Within r2SCAN meta-GGA, ZrTe (P-3m1, no. 164) is found to have a volume per atom of 26.2 Å³ per atom. When ZrTe (P-6m2) is measured, the volume is 23.63 Å³/atom (diffraction).
Within r2SCAN meta-GGA, Al₂Ga₂CuLi₃Ge₈N₁₆ (P1, no. 1) is found to have a volume per atom of 10.9 Å³ per atom.
Within r2SCAN meta-GGA, Al₅Rh₃NiO (I-4m2, no. 119) is found to have a volume per atom of 12.7 Å³ per atom.
VO₂(OH)·H₂O (Pc, no. 7) was studied in r2SCAN+D4, where its volume per atom equals 8.2 Å³ per atom.